{"formula": "Y6RuI10", "sg": "P-1, triclinic", "case": "neutral Ru antisite on the I site (site 2 of 5), 34-atom cell, chemical potentials of the pure elements", "xc": "PET-OMat-S (machine-learned potential)", "E_form [eV]": 4.19}
{"formula": "AlB2-type VB2", "sg": "P6/mmm, hexagonal", "xc": "DFT (LDA)", "calculated E_gap [eV]": 0.00, "experimental value": "band gap 0 eV (a metal, no gap)"}
{"formula": "CmPt2", "sg": "Fd-3m, cubic", "case": "neutral Pt atom occupying a Cm lattice site, calculated in a cell of 24 atoms", "xc": "DFT (LDA)", "electronic DOS in a window of about ±0.4 eV centered on the Fermi energy [states/eV per atom]": 0.586, "spin polarisation in the vicinity of the Fermi level [%]": -3.10, "total spin magnetic moment of the cell [Bohr magnetons]": 48.08, "largest atomic spin magnetic moment [Bohr magnetons]": 6.640}
{"formula": "ZrRuAl", "sg": "Cmcm, orthorhombic", "case": "neutral Ru vacancy, 36-atom cell, chemical potentials of the pure elements", "xc": "MACE-MPA-0 (machine-learned potential)", "E_form [eV]": 2.14}
{"formula": "modified-fluorite RuO2", "case": "Br atom occupying an O lattice site, 1 of 16 replaced", "xc": "DFT-r2SCAN", "substitutional energy [eV]": 4.81}
{"formula": "FrMnBr3", "sg": "P63/mmc", "case": "neutral Mn interstitial, 30-atom cell, from the pure elements", "xc": "TM", "remark": "not the ground state; doubtful: it includes the strain energy of another functional's geometry", "E_form [eV]": 3.55}
{"formula": "RbK2SnSb3", "sg": "Cm, monoclinic", "case": "(010) surface, film thickness 8.6 Å", "xc": "DFT-HSE06", "IP [eV]": 3.61}
{"formula": "Cs4AuBr3", "sg": "Cmmm", "xc": "DFT-HSE06", "a-axis length [angstrom]": 10.44, "b lattice parameter [angstrom]": 14.76, "c lattice constant [angstrom]": 5.214, "mass per unit volume [g/cc]": 4.003, "average nearest-neighbor distance ⟨d_NN⟩ [angstrom]": 3.678, "mean nearest-neighbour (NN) distance of gold for a coordination number of 6 [angstrom]": 3.710}
{"formula": "PbSi5Ge6", "sg": "P3m1, trigonal", "xc": "DFT-r2SCAN", "electronic DOS in a window of about ±0.4 eV centered on the Fermi energy [states/eV per atom]": 0.151}
{"formula": "Mg3Pb4Se7", "sg": "C2/m, monoclinic", "case": "(110) surface, film thickness 8.0 Å", "xc": "HSE12", "remark": "doubtful: it includes the strain energy of another functional's geometry", "E_surf [J/m²]": 0.26}
{"formula": "ZrGeO4", "sg": "C2/c, monoclinic", "case": "Ag atom occupying a Zr lattice site, 1 of 4 replaced", "xc": "revM11", "calculated HOMO-LUMO energy gap ΔE_HL [eV]": 5.778, "total spin magnetic moment of the cell [Bohr magnetons]": 1, "largest atomic spin magnetic moment [Bohr magnetons]": 0.286}
{"formula": "Pd3SbO8", "sg": "R-3m, rhombohedral", "case": "neutral native O interstitial, 24-atom cell, chemical potentials of the pure elements", "xc": "DFT-r2SCAN", "E_form [eV]": 1.42}
{"formula": "B2 NiMn", "sg": "Pm-3m, cubic", "case": "Bi atom occupying a Ni lattice site, 6.25% Bi doping", "xc": "PBEsol+DMFT", "maximum long-time d-shell magnetic moment in the paramagnetic phase [Bohr magnetons]": 3.554, "maximum short-time (τ = 0) d-shell moment [Bohr magnetons]": 3.704}
{"formula": "At2Br", "sg": "C2, monoclinic", "case": "two-dimensional crystal, 3-layer slab", "xc": "rVV10", "electron affinity [eV]": 5.26}
{"formula": "Nb4CuGaC2", "sg": "P-6m2, hexagonal", "xc": "r²SCAN-L", "electronic DOS in a window of about ±0.2 eV centered on the Fermi energy [states/eV per atom]": 0.416}
{"formula": "Y3MnAl3Ge2", "sg": "P-62m, hexagonal", "case": "(10-10) surface, film thickness 17.9 Å", "xc": "PET-OMat-S (machine-learned potential)", "remark": "not the ground state", "E_surf [J/m²]": 1.17}